{"compound": "Ti5Ge3", "space_group": "P63/mcm", "method": "revPBE", "a [Å]": 7.625, "unit-cell edge length c [Å]": 5.250, "experiment": "a = 7.563, c = 5.228 Å (D8_8)"}
{"compound": "orthorhombic zinc silicon nitride", "method": "r²SCANh", "a [Å]": 5.226, "unit-cell parameter b [Å]": 6.247, "unit-cell edge length c [Å]": 5.010, "experiment": "a = 5.246, b = 6.28, c = 5.022 Å (powder XRD, on the paper's own axes)"}
{"compound": "monoclinic Hg3Tl2Te4", "space_group": "C2/c", "method": "r²SCAN+D3", "calculated minimum direct band gap [eV]": 1.02, "experiment": "optical gap = 0.9 eV (at an unstated temperature)"}
{"compound": "AlB2-type yttrium disilicide", "method": "HSE06", "a [Å]": 4.027, "unit-cell edge length c [Å]": 4.054, "experiment": "a = 3.85, c = 4.14 Å (diffraction)"}
{"compound": "palladium", "method": "PBE", "a [Å]": 3.943, "experiment": "a = 3.88 Å"}
{"compound": "cubic carbon", "space_group": "Fd-3m", "method": "HSEsol", "ε∞": 5.57, "experiment": "electronic permittivity = 5.7"}
{"compound": "orthorhombic InBiBa2Se5", "space_group": "Cmc21", "system": "geometry optimized at the r²SCAN+rVV10 level", "method": "PBEsol-1/2", "calculated minimum direct band gap [eV]": 2.17}
{"compound": "H-phase AlTi2C", "method": "r²SCAN+rVV10", "net spin moment [μB per atom]": 0.0}
{"compound": "olivine-type ZnTm2S4", "method": "BEEF-vdW", "V/N [Å³ per atom]": 24, "experiment": "volume = 23.21 Å³/atom (diffraction)"}
{"compound": "Heusler FeCo2Ge", "space_group": "Fm-3m", "method": "r²SCAN", "V/N [Å³ per atom]": 12}
{"compound": "Sc3CrO6", "space_group": "R-3", "method": "PBE0", "calculated minimum direct band gap [eV]": 5.83}
{"compound": "monoclinic barium pentatitanate", "space_group": "P21/c", "method": "revPBE+D3", "formation enthalpy [eV per atom]": -3.0}
{"compound": "ThMn12-type titanium beryllide", "method": "revPBE+D3", "net spin moment [μB per atom]": 0.0}
{"compound": "Ca3Fe2Si3O12", "space_group": "Ia-3d", "method": "MS2", "formation enthalpy [eV per atom]": -2.7, "experiment": "formation enthalpy = -5763.3 kJ/mol (andradite, 298 K, calorimetry and phase equilibria)"}
{"compound": "L21 SnMnRh2", "method": "HSEsol", "net spin moment [μB per atom]": 1.3, "experiment": "saturation moment per atom = 0.775 μB (L2_1)"}
{"compound": "cubic AgTlCs2Br6", "space_group": "Fm-3m", "method": "optB86b-vdW", "formation enthalpy [eV per atom]": -1.1}
{"compound": "Co2FeGa", "space_group": "Fm-3m", "method": "MS2", "V/N [Å³ per atom]": 11, "experiment": "volume = 11.80 Å³/atom (diffraction)"}
{"compound": "rock-salt LaS", "space_group": "Fm-3m", "method": "optB86b-vdW", "remark": "the same as without the splitting, since it is a metal in optB86b-vdW", "maximum Gamma-point phonon wavenumber with the LO-TO correction [1/cm]": 265}
{"compound": "zinc-blende ZnS", "method": "LAK", "c33 [GPa]": 105, "c44 [GPa]": 47.2, "c66 [GPa]": 47.2, "experiment": "C44 = 44.6 GPa (cubic)"}
{"compound": "orthorhombic tantalum(V) nitride", "method": "r²SCAN+D3", "a [Å]": 3.866, "unit-cell parameter b [Å]": 10.237, "unit-cell edge length c [Å]": 10.269, "experiment": "a = 3.886, b = 10.212, c = 10.262 Å (diffraction, on the paper's own axes)"}
{"compound": "SrMgSnSe4", "space_group": "Fdd2", "system": "on the r2SCAN+rVV10 structure", "method": "LAK", "calculated band-gap energy [eV]": 2.8, "experiment": "SrMgSnSe4 (orthorhombic): band gap = 1.8 eV"}
{"compound": "cubic GaCoFe2", "space_group": "F-43m", "method": "PET-OMATPES (a learned potential that was trained on r²SCAN), at its own relaxed structure and not DFT's", "formation enthalpy [eV per atom]": -0.1}
{"compound": "Be3Mn4Si3O12S", "space_group": "P-43n", "method": "vdW-DF3-opt2", "Mn spin moment [μ_B]": 3.90}
{"compound": "rutile tin dioxide", "space_group": "P42/mnm", "method": "BLYP", "V/N [Å³ per atom]": 13, "experiment": "volume = 11.97 Å³/atom (diffraction)"}
{"compound": "PbF2", "space_group": "Fm-3m", "method": "PBE", "maximum Gamma-point phonon wavenumber with the LO-TO correction [1/cm]": 309, "LO(Γ) frequency [1/cm]": 309, "experiment": "zone-centre LO phonon = 337.5 cm⁻¹ (fluorite, single crystal, infrared)"}
{"compound": "TiBr4", "space_group": "Pa-3", "method": "PET-OMATPES (a learned potential that was trained on r²SCAN), at its own relaxed structure and not DFT's", "V/N [Å³ per atom]": 38, "experiment": "volume = 35.67 Å³/atom (diffraction)"}
{"compound": "α-manganese sulfate", "method": "PBE", "V/N [Å³ per atom]": 13, "experiment": "volume = 12.09 Å³/atom (diffraction)"}
{"compound": "half-Heusler SnPdHf", "space_group": "F-43m", "method": "PBEsol", "V/N [Å³ per atom]": 21, "experiment": "volume = 20.83 Å³/atom (diffraction)"}
{"compound": "rock-salt hafnium nitride", "method": "r²SCANh", "orientation-averaged shear modulus G [GPa]": 169, "isotropic Young's modulus [GPa]": 425, "polycrystalline Poisson's ratio ν": 0.256, "c11 [GPa]": 625, "c12 [GPa]": 123, "c13 [GPa]": 123, "experiment": "shear modulus = 174 GPa (rock salt), Young's modulus = 498 GPa (rock salt, orientation average from single-crystal elastic constants), Poisson's ratio = 0.28 (sound velocity), C11 = 679 GPa (rock salt), C12 = 119 GPa (rock salt)"}
{"compound": "tetragonal lanthanum copper oxyselenide", "space_group": "P4/nmm", "method": "BLYP", "V/N [Å³ per atom]": 20, "experiment": "volume = 18.19 Å³/atom (diffraction)"}
{"compound": "CsCl-type RhGd", "method": "r²SCAN", "net spin moment [μB per atom]": 3.5, "experiment": "RhGd (phase not stated): saturation moment per atom = 3.3 μB (4.2 K)"}
{"compound": "Heusler Co2MnSi", "space_group": "Fm-3m", "method": "B3LYP", "a [Å]": 5.655, "experiment": "a = 5.654 Å (L2_1 Heusler)"}